r²SCAN+rVV10 predicts that HgCd3S4 (space group P-43m) has a shear modulus μ of 15 GPa and a Young's modulus E of 42 GPa.
r2SCAN gives Ba<sub>4</sub>Ge<sub>2</sub>Te<sub>5</sub>Se<sub>3</sub> (space group P1, #1) a volume per atom of 36 Å³ per atom.
HSE06 predicts that AgC<sub>4</sub>N<sub>3</sub> (space group Ima2, #46) has a theoretical band gap of 4.7 eV.
r2SCAN gives the (203) facet of Be<sub>2</sub>Ni<sub>3</sub>Fe (space group P4/mmm, #123) a γ<sub>surf</sub> of 2.7 J m-2.
r2SCAN gives the (11-21) surface of Zr2TaB6 (space group P6/mmm) an adsorption energy of intact H<sub>2</sub> (r²SCAN) of -0.41 eV.
r2SCAN predicts that Fe<sub>4</sub>MnSi<sub>3</sub> (space group Amm2, #38) (remark: the magnetic order is undecided) has a net magnetization of 1.3 Bohr magnetons per atom. Measurements on Fe4MnSi3 (alloy, P63/mcm) find a saturation moment per atom of 0.9523 μB (20 K, vibrating-sample magnetometry).
r2SCAN gives Ti<sub>5</sub>B<sub>6</sub> (space group Cmmm, #65) a volume per atom of 10 Å³ per atom.
r2SCAN predicts that Ca<sub>2</sub>ZnP<sub>2</sub>O<sub>8</sub> (space group P-1, #2) has a shear modulus μ of 26.3 GPa and a Young's modulus E of 70.5 GPa.
HSE06+D3 predicts that BiAs3Te6 (space group R3m) has a theoretical minimum direct band gap of 0.41 eV, a density of 7.25 g/cm^3 and a ΔE vs. competing phases of 24 meV/atom.
r2SCAN gives Y<sub>2</sub>Ba<sub>4</sub>O<sub>7</sub> (space group P2<sub>1</sub>/c, #14) a shear modulus μ of 25 GPa and a Young's modulus E of 68 GPa.
r²SCAN+rVV10 predicts that a (211)-oriented (NH4)2PtCl6 surface (space group Fm-3m) has a γ<sub>surf</sub> of 0.2 J m-2.
r2SCAN predicts that the (110) facet of GaZnAgSe<sub>3</sub> (space group I-42d, #122) has a γ<sub>surf</sub> of 0.3 J m-2.